Computed values

We ran PBE+D3(BJ) on the (101̄0) surface plane of InGaAl₂O₆ in No. 164 (t_film = 11.0 Å) and found that its ionization potential (IP) is 6.01 eV.

We ran PBE on the (010) surface of RhCo2 in Immm (5.4 Å film) and found that its net magnetization is 1.56 μB per atom.

When quartz (SiO₂) in No. 154 is calculated with HSE06@PBE, the computed minimum direct band gap is 7.875 eV. In the lab, SiO2 (P42/mnm) shows an optical gap of 8.75 eV (single crystal, 290 K, optical absorption threshold).

We ran PBEsol on HfTiSi4 in F222 and found that its a is 4.888 angstrom, its b is 8.361 angstrom, its c-axis lattice parameter is 8.709 angstrom, its density is 6.320 g/cm3, its nearest-neighbor distance averaged over all atoms is 2.578 angstrom and its minimum distance between any two atoms is 2.562 angstrom.

We ran PBEsol on the (010) surface plane of Pb₃Sn₂S₅ in No. 12 (t_film = 8.4 Å) (remark: doubtful: it includes the strain energy of another functional's geometry) and found that its surface energy is 0.33 J m-2.

When O substituting for N (next to 1 Hf, 1 Ti and 4 Zr) in HfZr2Ti2N5 in Cm (1 in 15) is calculated with r2SCAN+D3(BJ)-ATM, the near-Fermi-level density of states (DOS, window half-width ≈ 0.4 eV) is 0.367 states/eV per atom.

We ran SCAN on an isolated sheet of HfSeTe in No. 156 (3-layer) and found that its N(E_F) is 0.155 states/eV per atom.

We ran PBE+D3 on the (0001) surface of SnO2 in P3221 (10.4 Å film) and found that its CBM depth below vacuum is 5.55 eV. Experiment gives SnO2 (P42/mnm) an electron affinity of 4.8 eV.

We ran r2SCAN+rVV10 on the (112̄0) surface plane of AlBN₂ in No. 156 (t_film = 4.3 Å) (remark: doubtful: it includes the strain energy of another functional's geometry) and found that its surface energy is 1.84 J m-2.

We ran PBEsol on the (112̄0) surface plane of TiAl in No. 187 (t_film = 5.7 Å) and found that its surface energy is 1.65 J m-2.

We ran SevenNet-0 (machine-learned potential) on a neutral vacancy on the N sublattice (next to 6 W) in W₂MoN₃ in No. 187 (24-atom supercell, referenced to the pure elements) and found that its energy of formation is 1.33 eV.

When the (100) surface plane of Li₂Mg in No. 63 (t_film = 12.2 Å) is calculated with PBEsol, the work function is 3.44 eV.

We ran PBE+D3(BJ) on a Sn dopant on a Ga site (site 4 of 4) in Ga₄Te₂SeS in No. 156 (substituted fraction x = 1/16) and found that its computed E_gap (HOMO-LUMO) is 0.000 eV.

When CuAu₇ in No. 225 is calculated with PBE, the compression modulus is 141 GPa.

When the (100) surface plane of eta2-AlCu (t_film = 15.9 Å) is calculated with PBE, the nearest-neighbor distance averaged over all atoms is 2.467 angstrom, the film thickness (nucleus to nucleus) is 14.57 angstrom and the minimum distance between any two atoms is 2.355 angstrom.

When a (001) surface slab of LiF (approximately 10 Å thick, with Ag on the outermost Li sites) is calculated with LDA (remark: doubtful: the gap is so narrow that the bands may be crossed or inverted), the computed electronic band gap is 0.04 eV.